- ZrNiSi (Pnma): GGA-PBEsol (remark: without LO-TO splitting) top zone-centre optical mode 402 cm^-1
- Zr4Hf4SiGe3 (I4mm): GGA-PBEsol K0 129 GPa
- GeSi7 (P3m1), (10-10) in-plane biaxial strain of -1.5%: PET-OMAD-S (machine-learned potential) cell volume per atom 19.9 Å³/atom
- V3Cr (Immm): GGA-PBEsol (remark: without LO-TO splitting) top zone-centre optical mode 301 cm^-1
- K3Sc3TeSe5 (Cm): r²SCAN Se–neighbour distance averaged over the 3 closest atoms 2.749 Å, Te–neighbour distance averaged over the 3 closest atoms 2.934 Å
- Al4P3As (P-4m2), (001) in-plane biaxial strain of -1%: DD-RSH-CAM calculated energy gap 2.07 eV
- InGeTe2 (R-3m), under uniaxial strain of +0.5% in the [1-100] direction: LDA lowest zone-centre optic mode frequency (negative when imaginary) 59.39 cm^-1
- Sr2CaAg3 (P4/mmm): SevenNet-0 (machine-learned potential) VRH shear modulus G 13.24 GPa, modulus of elasticity (Hill average) 34.73 GPa, C11 47.38 GPa, C12 21.96 GPa, C13 22.01 GPa, C33 49.52 GPa
- Hf2TiCoV4Ge4 (Amm2), at 15 GPa: GGA-PBEsol calculated energy gap 0.00 eV
- Cs2Rb2AuI3 (Cmmm): r²SCAN average electron effective mass 0.80 m₀
- K2BiIO6 (Fm-3m): GGA-PBEsol average electron effective mass 0.28 m₀
- TiGeTe (P4/nmm): HSE C44 73.75 GPa, Hill-averaged Poisson ratio 0.208, speed of sound (longitudinal, polycrystalline) 5.259 km/s, vt (polycrystal) 3.192 km/s, Debye temperature (elastic) 393.3 K
- Al2BAs3 (I-4m2), at 8 GPa: r²SCAN volume strain εV -7.404 %
- In2Si2O7 (Fd-3m): GGA-PBEsol cell volume per atom 9.6 Å³/atom; vs measured: In2Si2O7 (C2/m): volume 11.89 Å³/atom (300 K, diffraction)
- Hf2SnS2Se4 (P3m1): HSE06+D3(BJ) cell volume per atom 23.1 Å³/atom
- Cd3In2GaP3Se3 (Cm): GGA-PBEsol lowest zone-centre optic mode frequency (negative when imaginary) 43.31 cm^-1
- WRh2 (Cmcm): GGA-PBEsol intrinsic resistivity at 300 K 22.1 μΩ cm
- MgGeSe2 (P-3m1): N12-SX calculated minimum direct energy gap 1.359 eV
- Ag3Cu (I4/mmm): PET-OMat-S (machine-learned potential) (remark: without LO-TO splitting) top zone-centre optical mode 172 cm^-1
- KAgSO4 (I-4): HSE formation enthalpy -1.50 eV per atom
- KLiCdS2 (P2/c): MACE-MPA-0 (machine-learned potential) cell volume per atom 27.6 Å³/atom
- Ti6InSn (P-6m2): GGA-PBEsol C33 232.5 GPa, C44 31.11 GPa, Hill-averaged Poisson ratio 0.377, speed of sound (longitudinal, polycrystalline) 5.169 km/s, vt (polycrystal) 2.301 km/s, Debye temperature (elastic) 298.3 K
- Ca4LaYN4 (P2/m): PET-OMat-S (machine-learned potential) formation enthalpy -1.07 eV per atom
- Co2HfSi2 (I4/mmm), (100) in-plane biaxial strain of -3%: GGA-PBEsol electron-phonon interaction constant lambda 0.236, mean free path of electrons at 300 K 9.541 nm
- Ti5Co (P4/mmm): HSE calculated energy gap 0.00 eV
- Hf5TiIn2 (C222): r²SCAN density 11.46 g/cm³, mean nearest-neighbour (NN) spacing 3.007 Å, unit-cell edge length a 6.042 Å, b lattice parameter 9.293 Å, lattice parameter c 6.040 Å, Ti–neighbour distance averaged over the 12 closest atoms 3.107 Å
- wurtzite beryllium oxide (P63mc), under uniaxial strain of +3.6% in the [1-100] direction: WC calculated energy gap 7.19 eV; vs measured: unstrained BeO (P63mc): band gap 10.6 eV
- B4N2AsP (Pm), at 4.5 gigapascals: HSE12s (remark: doubtful) calculated minimum direct energy gap 0.968 eV
- KMgCuS2 (P2/c): LDA direction-averaged hole mass mh (harmonic mean) 1.370 m₀
- Sc3Ru2Au (Cmmm): PET-OMat-S (machine-learned potential) cell volume per atom 17.5 Å³/atom
- BeCu2BrCl3 (Cm), -1.6% biaxial strain in the (010) plane: GFN1-xTB (tight binding) lowest zone-centre optic mode frequency (negative when imaginary) 64.48 cm^-1
- La3CuO6 (P2/m): r²SCAN+D3(BJ) (remark: doubtful: it includes the strain energy of another functional's geometry) formation enthalpy -3.01 eV per atom